Simulation summary

Within MACE-MPA-0 (machine-learned potential), Mn2Co3Pd3 (P-4m2) is found to have a shear modulus (Hill average) of 65.88 GPa, a Young's modulus (Hill average) of 173.4 GPa, an elastic constant C11 of 199.5 GPa, an elastic constant C12 of 137.3 GPa, an elastic constant C13 of 130.3 GPa and an elastic constant C33 of 222.8 GPa.
Within PET-MAD-S 1.6 (machine-learned potential), Mg10TlPb (C2) is found to have a bulk modulus of 40 GPa.
Within DFT-PBEsol, Ti3PtSi4 (Pm) ((001)-plane biaxial strain: +1.5%) is found to have a computed band gap of 0.00 eV.
SrHfSb2S2 (P4mm) was studied in DFT-r2SCAN, where its lowest optical phonon at the zone centre (negative if imaginary) equals -107.3 cm⁻¹.
Ba4Y2ScGaSe10 (Cm) was studied in optB88-vdW, where its hole mass (harmonic mean over directions) equals 0.492 m_e.
alpha-NaS was studied in PET-OMAD-S (machine-learned potential), where its volume equals 22.2 Å³ per atom. In the lab, NaS (R-3m) shows a volume of 26.23 Å³/atom (diffraction).
Within DFT (LDA), TlAg3Se2 (C2/m) ((001)-plane biaxial strain: -2.4%) is found to have a computed smallest direct gap of 0.338 eV.
Within DFT (LDA), AlSiGeTaO8 (I-4m2) (remark: doubtful) is found to have a hole mass (harmonic mean over directions) of 1.396 m_e.
cristobalite-type AlPO4 (I-4) was studied in PET-MAD-S 1.6 (machine-learned potential), where its shear modulus (Hill average) equals 24.58 GPa, its Young's modulus (Hill average) equals 57.45 GPa, its elastic constant C11 equals 78.41 GPa, its elastic constant C12 equals -15.20 GPa, its elastic constant C13 equals 18.34 GPa and its elastic constant C33 equals 63.06 GPa. In experiments on AlPO4 (berlinite, P3121), the shear modulus is 33 GPa (298 K, isotropic average, constant electric field).
Sr2TiZrO6 (P4/mmm) was studied in PW91, where its volume equals 13.5 Å³ per atom.
RhIrO4 (Cmmm) ((100)-plane biaxial strain: -1%) was studied in PW91, where its density of states within about 0.2 eV of the Fermi level equals 0.535 states/eV per atom, its energy relative to the unstrained cell equals 4.210 meV/atom and its mean in-plane stress, positive in tension equals -6.484 GPa.
Be5CoO6 (Cm) was studied in AM05 (remark: not the ground state), where its magnetic moment equals 0.25 μB per atom.
Within PET-OMAD-S (machine-learned potential), ordered TaSi1.5Ge0.5 (Amm2) is found to have a bulk modulus of 168 GPa.
Within DFT-PBE, 4H-SiC (P63mc) (+3% uniaxial strain along [0001]) is found to have a static dielectric constant of 10.7. In the lab, unstrained SiC (4H, P63mc) shows a static permittivity of 9.7 (300 K).
face-centered cubic Au was studied in DFT-PBEsol, where its density of states within about 0.2 eV of the Fermi level equals 0.283 states/eV per atom, its mean Fermi velocity equals 13.41 10⁵ m/s, its shear modulus (Hill average) equals 24.54 GPa, its Young's modulus (Hill average) equals 70.35 GPa, its elastic constant C44 equals 36.45 GPa and its transverse speed of sound in a polycrystal equals 1.129 km/s. Measurements on it find a shear modulus of 28.5 GPa (polycrystal, hard-drawn), a Young's modulus of 78 GPa (fcc), a C44 of 41.5 GPa (single crystal) and a transverse speed of sound of 1200 m/s, or 1.2 km/s (293 K, hard-drawn).
Within GLLB-SC, a sheet of SnPtS2Se2 (+1.2% biaxial strain in its plane) is found to have a hole mass (harmonic mean over directions) of 0.496 m_e.
Within PET-OMat-S (machine-learned potential), AgInAsCl (I212121) ((001)-plane biaxial strain: +1%) is found to have a volume of 30.5 Å³ per atom.
YSc2GaN4 (Cm) (at 12 GPa) was studied in PET-OMat-S+D3(BJ) (machine-learned potential), where its volume equals 11.0 Å³ per atom.
Within DFT-PBEsol, a free-standing 2D crystal of BiTeI is found to have a lowest optical phonon at the zone centre (negative if imaginary) of 66.67 cm⁻¹.
Within PBE+D3(BJ), In2SbBi (P4mm) (uniaxially strained by +2.25% along [100]) is found to have a volume of 28.5 Å³ per atom.
ordered Ni2Si0.5Ge0.5 (P-6m2) (at the lattice parameters of Ir4SiGe) was studied in DFT-PBE, where its density of states within about 0.2 eV of the Fermi level equals 0.773 states/eV per atom.
Within DFT-PBE, RhCoAl2 (P4/mmm) (-0.75% uniaxial strain along [100]) is found to have a volume of 12.6 Å³ per atom.
Within SevenNet-0 (machine-learned potential), ordered Sn0.875Si0.125 (P3m1) ((0001)-plane biaxial strain: -1.5%) is found to have an energy relative to the unstrained cell of 2.966 meV/atom and a mean in-plane stress, positive in tension of -0.928 GPa.
Ta2CN (Pmmn) was studied in PET-OMAD-S (machine-learned potential), where its energy relative to the Pmmm order equals 7.130 meV/atom.
HfSn2SiO8 (P3m1) was studied in DFT-r2SCAN, where its hole mass (harmonic mean over directions) equals 3.166 m_e.
Sr2GaNbO6 (P4/mmm) was studied in DFT (LDA), where its computed smallest direct gap equals 1.428 eV. Measurements on Sr2GaNbO6 (I4/m) find a band gap of 3.8 eV (powder, diffuse reflectance).
3R-MoS2 (R3m) (uniaxially strained by +1% along [0001]) was studied in DFT (LDA), where its volume equals 17.0 Å³ per atom. In experiments on unstrained MoS2 (R3m), the volume is 17.73 Å³/atom (diffraction).
Within DFT-PBEsol, KTlBr2 (P-3m1) is found to have a formation energy of -1.36 eV per atom.
Ga2AlN3 (P3m1) (+2.4% strain along [11-20], no Poisson relaxation) was studied in DFT (LDA), where its mean distance to the nearest neighbour equals 1.913 Å, its shortest distance from Ga to its first shell of neighbours equals 1.929 Å and its longest distance from Ga to its first shell of neighbours equals 1.952 Å.
ZnRh2O4 (Fd-3m) (+2% biaxial strain in the (001) plane) was studied in DFT-PBE, where its energy relative to the unstrained cell equals 6.129 meV/atom and its mean in-plane stress, positive in tension equals 4.426 GPa.
trigonal Te (P3121) (+1.5% uniaxial strain along [1-100]) was studied in PET-OMAD-S (machine-learned potential) (remark: without LO-TO splitting), where its highest zone-center phonon equals 126 cm⁻¹. Experiment gives unstrained Te (crystalline tellurium, P3121) a highest zone-centre phonon of 142 cm⁻¹ (Raman scattering).
Mo4PtNi3 (P4/mmm) was studied in PET-OMat-S (machine-learned potential), where its elastic constant C44 equals 147.8 GPa, its Poisson's ratio (Hill average) equals 0.315, its longitudinal speed of sound in a polycrystal equals 5.572 km/s, its transverse speed of sound in a polycrystal equals 2.898 km/s and its elastic Debye temperature equals 403.3 K.